DFT results

Within DFT-HSE06, NiBi2 (C2/m, #12) (at 1.5 GPa) is found to have a calculated band gap of 0.00 eV. KMgPCl6 (P312, #149) (+3.6% isotropic strain within the (10-10) plane) was studied in SevenNet-0+D3(BJ) (machine-learned potential), where its volume equals 28.4 Å³/atom. Within DFT-r2SCAN, A15 Ta3Sn is found to have a volume of 18.6 Å³/atom. Experimentally, it has a volume of 18.36 Å³/atom (diffraction). Within DFT-PBEsol, CaScZn4 (F-43m, #216) is found to have a phonon-limited resistivity at 300 K of 19.3 μΩ cm. Within rVV10, AlGaTe3 (Cmc21) (remark: without LO-TO splitting) is found to have a highest zone-center phonon frequency of 262 cm-1. Within DFT-HSE06, AgAl7 (P4/mmm, #123) is found to have a bulk modulus of 83 GPa. PdGaO2 (R-3m, #166) was studied in DFT-r2SCAN, where its density of states within about 0.4 eV of the Fermi level equals 0.141 states/eV per atom. ZrAgAu4 (F-43m, #216) was studied in DFT-HSE06, where its formation energy equals -0.12 eV/atom. Within DFT-HSE06, LaYPt2 (Amm2, #38) is found to have a volume of 23.7 Å³/atom. Ir5RhSi4 (C2/m, #12) was studied in optB86b-vdW, where its density of states within about 0.2 eV of the Fermi level equals 0.225 states/eV per atom. RhNiIn2 (P4/mmm) was studied in DFT-PBEsol, where its volume equals 15.7 Å³/atom. Within WC, RaInO6I (P312) is found to have a calculated smallest direct gap of 2.281 eV. Within DFT-PBEsol, Sn3AuN (Pm-3m, #221) is found to have a volume of 20.2 Å³/atom. Within DFT-HSE06, NaCa2SbO (P4/mmm, #123) (lattice parameters set to NaCa2AsO values) is found to have a calculated band gap of 1.13 eV. Within BLYP, TaGe2 (Fddd) is found to have a density of states within about 0.2 eV of the Fermi level of 0.333 states/eV per atom. Within DD-PBE0+SOC, lithium hexafluorotantalate (C2/m, #12) (lattice parameters set to LiVF6 values) is found to have a calculated smallest direct gap of 11.76 eV. Within PET-OMat-S (machine-learned potential), Be2Zn3S2Se3 (R3m, #160) is found to have a formation energy of -0.76 eV/atom. Within EV93, Sn3SiO8 (Cmmm) is found to have a calculated smallest direct gap of 1.777 eV. Within DFT-r2SCAN, ordered In0.625Al0.375P (Cm, #8) is found to have a formation energy of -0.50 eV/atom. Ca2RhPt3 (R-3m, #166) (shear strain of +2.25% between the [1-100] and [0001] directions) was studied in MS-B86bl, where its density of states within about 0.2 eV of the Fermi level equals 0.417 states/eV per atom, its energy relative to the unstrained cell equals 2.006 meV/atom and its shear stress equals 1.548 GPa. Within DFT-r2SCAN, In2AlBi3 (Cm, #8) is found to have a volume of 28.8 Å³/atom. Within rVV10, ZrSSe (P2_1/m, #11) (-1.5% isotropic strain within the (100) plane) is found to have a calculated band gap of 0.39 eV. In the lab, unstrained ZrSSe (alloy, P-3m1) shows a band gap of 1.32 eV (optical absorption). Within DFT-HSE06, In4B2N4AsP (Cm) (on the lattice of Ga4B2N4AsP) is found to have a calculated smallest direct gap of 1.089 eV. TiNb2C2 (Immm, #71) was studied in DFT-r2SCAN, where its electron-phonon coupling constant λ equals 0.407 and its electrons' mean free path at 300 K equals 5.739 nm.